{"formula": "Ti₂MoAl₃", "sg": "Cmmm, #65", "case": "(100) slab, 6.1 Å thick", "xc": "r2SCAN+SOC", "DOS near E_F (about ±0.2 eV) [states/eV per atom]": 0.663}
{"formula": "CaBSi", "sg": "P6̄m2, #187", "xc": "DFT-LDA", "DOS near E_F (about ±0.2 eV) [states/eV per atom]": 0.333, "average Fermi velocity [10⁵ m/s]": 6.049}
{"formula": "Pt2NiAg", "sg": "R-3m", "case": "(11-20) surface, 5.5 Å film", "xc": "HISS", "DOS near E_F (about ±0.2 eV) [states/eV per atom]": 0.172, "spin polarization near E_F [%]": -7.72, "maximum site-projected spin moment [μB]": 1.512}
{"formula": "PtPdZn4", "case": "(100) film, about 8 Å thick (on the ordered crystal's own axes), with Mg for the outermost Zn", "xc": "r2SCAN meta-GGA", "DOS near E_F (about ±0.2 eV) [states/eV per atom]": 0.288}
{"formula": "Ir₂Ni₅Ga", "sg": "Fmmm, #69", "xc": "DFT (PBEsol)", "DOS near E_F (about ±0.2 eV) [states/eV per atom]": 1.387, "modulus of rigidity (Hill average) [GPa]": 96.86, "modulus of elasticity (Hill average) [GPa]": 257.3, "ν_VRH": 0.328, "v_L (polycrystal) [km/s]": 5.350, "transverse acoustic velocity v_T in polycrystalline form [km/s]": 2.707}
{"formula": "HfTiSi", "sg": "Pnma", "case": "(010) surface, 7.3 Å film", "xc": "r2SCAN meta-GGA", "DOS near E_F (about ±0.2 eV) [states/eV per atom]": 0.979}
{"formula": "Ag4TeSe5", "sg": "I4/m", "case": "(110) surface, 18.5 Å film", "xc": "DFT (PBEsol)", "DOS near E_F (about ±0.2 eV) [states/eV per atom]": 0.461}
{"formula": "LaCo₂P₂", "sg": "P4/nmm, #129", "xc": "SOGGA", "DOS near E_F (about ±0.2 eV) [states/eV per atom]": 0.588, "spin polarization near E_F [%]": 3.37, "maximum site-projected spin moment [μB]": 0.672, "lab value": "LaCo2P2 (tetragonal ThCr2Si2-type, I4/mmm): ordered moment 0.44 μB (for Co, neutron powder diffraction)"}
{"formula": "Pd₂AuCu₂", "case": "thin film exposing the (001) face, thickness ≈ 9 Å, indexed as {110} in the underlying tetragonal cell", "xc": "rVV10", "DOS near E_F (about ±0.2 eV) [states/eV per atom]": 0.472}
{"formula": "Y₂N", "sg": "R3̄m, #166", "case": "(101̄1) slab, 8.9 Å thick", "xc": "r2SCAN meta-GGA", "DOS near E_F (about ±0.2 eV) [states/eV per atom]": 0.936}
{"formula": "Ba₂Sr₆Ca", "sg": "C2/m, #12", "case": "(100) slab, 18.7 Å thick", "xc": "r2SCAN meta-GGA", "DOS near E_F (about ±0.2 eV) [states/eV per atom]": 1.448}
{"formula": "HfZr2", "sg": "P6/mmm", "xc": "DFT (PBEsol)", "DOS near E_F (about ±0.2 eV) [states/eV per atom]": 0.781, "average Fermi velocity [10⁵ m/s]": 3.755}
{"formula": "Ta₇Cr₆", "case": "thin film exposing the (101̄1) face, thickness ~8 Å, W replacing the outermost Cr atoms", "xc": "r2SCAN meta-GGA", "DOS near E_F (about ±0.2 eV) [states/eV per atom]": 1.024}
{"formula": "Ir5Pt", "sg": "Cmmm", "case": "(100) surface, 5.8 Å film", "xc": "r2SCAN meta-GGA", "DOS near E_F (about ±0.2 eV) [states/eV per atom]": 1.320}
{"formula": "Ta₂NbWRu₂", "sg": "Cmmm, #65", "xc": "HISS", "DOS near E_F (about ±0.2 eV) [states/eV per atom]": 0.306}
{"formula": "Co₂Pt", "sg": "I4/mmm, #139", "case": "(110) slab, 9.3 Å thick", "xc": "BEEF-vdW", "DOS near E_F (about ±0.2 eV) [states/eV per atom]": 1.063, "spin polarization near E_F [%]": -70.24, "maximum site-projected spin moment [μB]": 1.906}
{"formula": "Ti2Ta", "case": "(10-11) film, about 9 Å thick", "xc": "WC", "DOS near E_F (about ±0.2 eV) [states/eV per atom]": 1.842}
{"formula": "ScHfCu", "sg": "P4/nmm", "xc": "HSE06 hybrid DFT", "DOS near E_F (about ±0.2 eV) [states/eV per atom]": 0.704}
{"formula": "CaLaNiCu", "sg": "Amm2", "case": "(010) surface, 7.9 Å film", "xc": "vdW-DF-cx", "DOS near E_F (about ±0.2 eV) [states/eV per atom]": 0.903}
{"formula": "BaMgAuGa₂", "sg": "Imm2, #44", "case": "(100) slab, 11.1 Å thick", "xc": "r2SCAN meta-GGA", "DOS near E_F (about ±0.2 eV) [states/eV per atom]": 0.620}
{"formula": "VMo₂CrN₄", "sg": "P6̄m2, #187", "xc": "mBEEF", "DOS near E_F (about ±0.2 eV) [states/eV per atom]": 0.468}
{"formula": "CuGaGe", "sg": "F-43m", "case": "(110) surface, 10.2 Å film", "xc": "HSE06 hybrid DFT", "DOS near E_F (about ±0.2 eV) [states/eV per atom]": 0.340}
{"formula": "Sc₂PdAg", "sg": "P4/mmm, #123", "xc": "DFT (PBEsol)", "DOS near E_F (about ±0.2 eV) [states/eV per atom]": 0.848, "average Fermi velocity [10⁵ m/s]": 4.516, "modulus of rigidity (Hill average) [GPa]": 32.09, "modulus of elasticity (Hill average) [GPa]": 87.41, "elastic stiffness constant C11 [GPa]": 133.3, "elastic stiffness constant C12 [GPa]": 91.65}
{"formula": "Ta₃Cr", "sg": "P4/mmm, #123", "case": "(110) slab, 8.9 Å thick", "xc": "DFT (PBEsol)", "DOS near E_F (about ±0.2 eV) [states/eV per atom]": 1.056}
{"formula": "BaSrCu₂Si₂", "sg": "P3̄m1, #164", "xc": "r2SCAN+SOC", "DOS near E_F (about ±0.2 eV) [states/eV per atom]": 0.655}
{"formula": "Mg₃Ir₂RhIn₃", "sg": "P6̄2m, #189", "xc": "HISS", "DOS near E_F (about ±0.2 eV) [states/eV per atom]": 0.282}
{"formula": "ZrNi₂Si₂", "sg": "I4/mmm, #139", "case": "(100) slab, 7.5 Å thick", "xc": "DFT (PBEsol)", "DOS near E_F (about ±0.2 eV) [states/eV per atom]": 0.870}
{"formula": "Hf₂AlN", "sg": "R3̄m, #166", "case": "(112̄0) slab, 6.3 Å thick", "xc": "HSE06 hybrid DFT", "DOS near E_F (about ±0.2 eV) [states/eV per atom]": 0.444}
{"formula": "CoAl₂Si₂", "sg": "C2/m, #12", "case": "(010) slab, 3.7 Å thick", "xc": "r2SCAN meta-GGA", "DOS near E_F (about ±0.2 eV) [states/eV per atom]": 0.566}
{"formula": "BaAg2BSe4", "sg": "I-42m", "xc": "r2SCAN meta-GGA", "DOS near E_F (about ±0.2 eV) [states/eV per atom]": 0.405}
{"formula": "Co₂NiCu", "sg": "I4̄m2, #119", "case": "(100) slab, 3.5 Å thick", "xc": "HSE12s", "DOS near E_F (about ±0.2 eV) [states/eV per atom]": 0.223, "spin polarization near E_F [%]": -12.24, "maximum site-projected spin moment [μB]": 2.365}
{"formula": "MoIr₂", "sg": "I4₁/amd, #141", "case": "(101) slab, 7.6 Å thick", "xc": "DFT (PBEsol)", "DOS near E_F (about ±0.2 eV) [states/eV per atom]": 1.083}